Computed values

At the r2SCAN level, Ti5Ni3 (P4/mmm) (-2.4% equibiaxial strain in (001)) shows a strain perpendicular to the (001) plane of 3.598 %. According to N12, ordered IrCoSi0.75Ge0.25 (Pm) (remark: doubtful: it includes the strain energy of another functional's geometry) has an enthalpy of formation of -0.55 eV atom⁻¹. At the PET-OMat-S (machine-learned potential) level, In2Ga2NSb3 (P3m1) shows a lowest zone-center optical phonon frequency (negative if imaginary) of -116.6 1/cm. According to r2SCAN, Co7AgNi2 (P3m1) has an enthalpy of formation of 0.11 eV atom⁻¹. At the optB88-vdW level, H2CdF4 (C2/m) (at 7.5 GPa) shows a direction-averaged hole mass m_h (harmonic mean) of 2.738 m_0. At the r²SCAN+rVV10 level, Cs4Pd2Te3Se (Cmc21) (Cm order with 50% unlike pairs) shows an enthalpy of formation of -1.00 eV atom⁻¹. At the SOGGA level, Ag2Cu4Pt (Imm2) shows a volume of 13.3 A^3/atom. At the r2SCAN level, Ni2Pd4Cu3Al3 (P3m1) (on the lattice of Ni2Pd4Cu3Sn3) shows an avg. NN distance r_NN of 2.567 Å and an average Al-site bond length (first coordination sphere) of 2.753 Å. According to CHGNet 0.3.0 (machine-learned potential), Li2CuSbS4 (Pc) (+1% biaxial strain in the (001) plane) has a volume of 21.5 A^3/atom. At the PET-OMat-S+D3(BJ) (machine-learned potential) level, Na5AgAs2 (R-3m) shows a second-order elastic constant C44 of 8.31 GPa, a Poisson's ratio (Voigt–Reuss–Hill average) of 0.306, a longitudinal wave speed c_L in a polycrystal of 3.749 km/s, a transverse wave speed c_T in a polycrystalline solid of 1.983 km/s and a Debye characteristic temperature from elastic data of 233.3 K. According to SevenNet-0+D3(BJ) (machine-learned potential), ordered Na0.25Li0.75O (P1) (P1 site ordering) (remark: doubtful: a label or description may not fit the structure that was computed) has an enthalpy of formation of -1.38 eV atom⁻¹. According to PET-MAD-S 1.6 (machine-learned potential), Sr2Zn3Ga4Si (P-4m2) (-1.6% equibiaxial strain in (001)) has a volume of 19.6 A^3/atom. According to r2SCAN, hexagonal niobium disilicide (-1.5% equibiaxial strain in (10-10)) has a lattice parameter c of 6.477 Å, a theoretical density of 5.814 g cm⁻³, an avg. NN distance r_NN of 2.542 Å, a minimum first-shell distance around Nb of 2.576 Å, a longest Nb bond length in the first coordination shell of 2.856 Å and a strain perpendicular to the (10-10) plane of 0.619 %. In the lab, unstrained NbSi2 (P6222) shows a density of 5.7 g/cm³ (X-ray). In the lab, unstrained NbSi2 (hexagonal, P6222) shows a = 4.79, c = 6.583 Å (powder, X-ray diffraction). According to r2SCAN, Mn5Co6Ge (Immm) (+2% axial strain along [001] at fixed cross-section) has a DOS within ~0.4 eV of E_F of 0.691 states/eV per atom, a spin polarisation near the Fermi level of 53.11 %, a max. atomic spin moment m_s of 3.181 μB, an elastic strain energy of 5.468 meV/atom and a uniaxial stress σ (positive in tension) of 7.345 GPa. At the OFR2 level, Ni3Fe (I4/mmm) shows an enthalpy of formation of -0.07 eV atom⁻¹. At the AK13 level, MgIn2SiTeSe3 (Cm) shows a direction-averaged hole mass m_h (harmonic mean) of 0.446 m_0 and a median optical excitation energy of 4.323 eV. According to LDA, C3H3BrN2O3 (P2_1/m) (+1% equibiaxial strain in (001)) has a calculated smallest direct gap of 3.148 eV. According to LDA, Fe2NiB2 (P4/mbm) (remark: doubtful) has a lowest zone-center optical phonon frequency (negative if imaginary) of 152.2 1/cm. At the AM05 level, IrTl2SbO8 (Cmmm) shows a DOS within ~0.4 eV of E_F of 0.283 states/eV per atom, a spin polarisation near the Fermi level of 24.65 % and a max. atomic spin moment m_s of 0.483 μB. At the r²SCAN+rVV10 level, VWSe3Te (C2/m) shows a DOS within ~0.4 eV of E_F of 0.415 states/eV per atom. At the non-SCC DFTB (tight binding) level, silicon dioxide (P2_1/c) (-1.5% equibiaxial strain in (100)) shows an elastic strain energy of 0.537 meV/atom and an average in-plane stress (tensile positive) of -0.503 GPa. According to optB88-vdW, W4Te7S (Pm) (+1.5% biaxial strain in the (001) plane, other dimensions held) has a DOS within ~0.4 eV of E_F of 0.290 states/eV per atom. According to MACE-MPA-0 (machine-learned potential), Sc2Rh4CdAl (P4/mmm) has a second-order elastic constant C44 of 87.46 GPa, a Poisson's ratio (Voigt–Reuss–Hill average) of 0.312, a longitudinal wave speed c_L in a polycrystal of 5.373 km/s, a transverse wave speed c_T in a polycrystalline solid of 2.809 km/s and a Debye characteristic temperature from elastic data of 372.0 K. At the PBEsol+SOC level, Mg2Sc2Li (I4/mmm) (at the lattice parameters of Mg2Sc2Cu) shows a DOS within ~0.2 eV of E_F of 1.090 states/eV per atom. According to PBEsol, Ag2GeSiTe4 (Fmm2) (-1% uniaxial strain along [001]) has a volume of 29.5 A^3/atom. At the PBEsol level, Zr8Co2N (C2/m) (+1.2% uniaxial strain along [010]) shows a calculated band-gap energy of 0.00 eV. At the HSE06 level, ilmenite-type magnesium metagermanate (under uniaxial strain of -1.5% in the [1-100] direction) shows a cell parameter a of 4.887 Å, a lattice parameter c of 13.78 Å, a theoretical density of 5.015 g cm⁻³, an avg. NN distance r_NN of 1.884 Å, a minimum first-shell distance around O of 1.848 Å and a longest O bond length in the first coordination shell of 2.184 Å. As measured, unstrained MgGeO3 (hexagonal, R-3) has a = 4.94, c = 13.76 Å (single crystal). As measured, unstrained MgGeO3 (ilmenite, R-3) has a density of 4.97 g/cm³. According to rev-vdW-DF2, rutile tantalum(IV) oxide has a volume of 11.7 A^3/atom. As measured, TaO2 (I41/a) has a volume of 11.31 Å³/atom (diffraction). According to HSE06, FrCsAu6Se4 (C2/m) has a cell parameter a of 16.16 Å, a unit-cell parameter b of 6.452 Å, a lattice parameter c of 11.53 Å, a theoretical density of 7.343 g cm⁻³, an avg. NN distance r_NN of 2.693 Å and a ∠(a, c) of the conventional cell of 135.8 °. At the r2SCAN level, dipalladium silicide (P6_3/mmc) shows a DOS within ~0.2 eV of E_F of 0.413 states/eV per atom. At the HSE06 level, HfPd8 (I4/mmm) shows a volume of 15.4 A^3/atom. At the AM05 level, LiAgAl2Sn2Se8 (Imm2) shows a calculated smallest direct gap of 0.266 eV.